Formula & Symmetry & Case & experiment & Theory & Remark & Maximum zone-center phonon frequency (no LO-TO splitting) [1/cm] \\
\hline
Sb2SSeTe & R3m & -2.25% biaxial strain in the (0001) plane & - & PBE+D3(BJ) & without LO-TO splitting & 219 \\
Cu-Cd compound CuCd & Pm-3m & +1% biaxial strain in the (001) plane & - & r2SCAN & without LO-TO splitting & 162 \\
molybdenum phosphide & P-6m2 & +1.2% biaxial strain in the (0001) plane & unstrained MoP (P-6m2): highest zone-centre phonon 409 cm⁻¹ (single crystal, Raman at room temperature) & SevenNet-l3i5 (machine-learned potential) & without LO-TO splitting & 367 \\
CaSrPt2O6 & P-6m2 & - & - & PBEsol & without LO-TO splitting & 639 \\
NiSe & P42/mmc & +3% uniaxial strain along [001] & - & PET-OMat-S (machine-learned potential) & without LO-TO splitting & 294 \\
Ru-Cu-Al compound RuCuAl4 & P4/nmm & +2% biaxial strain in the (001) plane, other dimensions held & - & PBE & without LO-TO splitting & 312 \\
silicon diselenide & Ibam & on the lattice of SiS2 & unstrained SiSe2 (bulk chain structure of edge-sharing tetrahedra, Ibam): highest zone-centre phonon 515 cm⁻¹ (Raman) & PBE+D3(BJ) & without LO-TO splitting & 512 \\
CPb3 & P-4m2 & - & - & PET-MAD-S 1.6 (machine-learned potential) & without LO-TO splitting & 479 \\
cubic lead zirconate & - & - & - & PET-OMat-S (machine-learned potential) & without LO-TO splitting & 517 \\
rock-salt titanium nitride & Fm-3m & +1% uniaxial strain along [001] & - & MEAM (force field) & without LO-TO splitting & 553 \\
dihafnium silicide & R-3m & on the lattice of Ti2Si & - & rev-vdW-DF2 & without LO-TO splitting & 458 \\
Ge3Si & P3m1 & +2.4% biaxial strain in the (0001) plane, other dimensions held & - & GFN1-xTB (tight binding) & without LO-TO splitting & 294 \\
NbRu2Al & Fm-3m & - & - & LDA & without LO-TO splitting & 314 \\
magnesium cadmium telluride MgCdTe2 & P4/mmm & -1% uniaxial strain along [001] & - & PET-OMAD-S (machine-learned potential) & without LO-TO splitting & 179 \\
chalcopyrite cadmium silicon phosphide & - & - & - & PBEsol & without LO-TO splitting & 476 \\
gallium scandium nitride GaScN2 & P4/mmm & - & - & PBEsol & without LO-TO splitting & 554 \\
HfTi3CN3 & Amm2 & - & - & PET-OMat-S (machine-learned potential) & without LO-TO splitting & 677 \\
gallium phosphide & P63mc & on the lattice of InP & unstrained GaP (F-43m): highest zone-centre phonon 364.2 cm⁻¹ (far-infrared ellipsometry) & PBE & without LO-TO splitting & 265 \\
WNi & P4/mmm & -0.8% biaxial strain in the (001) plane & - & LDA & without LO-TO splitting & 238 \\
Al2SeS & Pmn21 & - & - & PBE & without LO-TO splitting & 459 \\
Rb4CdAsP & R3m & on the lattice of K4CdAsP & - & PBEsol & without LO-TO splitting & 349 \\
FeCoNi6 & P4/mmm & - & - & SevenNet-l3i5 (machine-learned potential) & without LO-TO splitting & 289 \\
WO3 & Pm-3m & - & - & WC & without LO-TO splitting & 579 \\
Ni-Ag-In compound NiAgIn & P3m1 & - & - & SevenNet-0 (machine-learned potential) & without LO-TO splitting & 167 \\
ZrSSe & - & two-dimensional crystal, on the lattice of SnSSe & - & LDA & without LO-TO splitting & 320 \\
Y-Pd-Ga-Al compound Y2Pd8GaAl & Cmmm & - & - & PET-OMat-S (machine-learned potential) & without LO-TO splitting & 339 \\
Nb-W-Mo compound NbW2Mo & P2/m & - & - & SevenNet-0 (machine-learned potential) & without LO-TO splitting & 209 \\
Zr3Ag & Pm-3m & -1.5% biaxial strain in the (001) plane & - & MACE-MPA-0 (machine-learned potential) & without LO-TO splitting & 180 \\
hcp nickel & - & - & - & EAM (force field) & without LO-TO splitting & 309 \\
zirconium nitride & P63/mmc & - & - & r2SCAN & without LO-TO splitting & 623 \\
Cd3Hg2S3Se2 & R3m & - & - & PBEsol+D3 & without LO-TO splitting & 312 \\
indium gallium phosphide InGaP2 & P3m1 & - & InGaP2 (alloy, F-43m): highest zone-centre phonon 372 cm⁻¹ (infrared transmission) & PET-MAD-S 1.6 (machine-learned potential) & without LO-TO splitting & 353 \\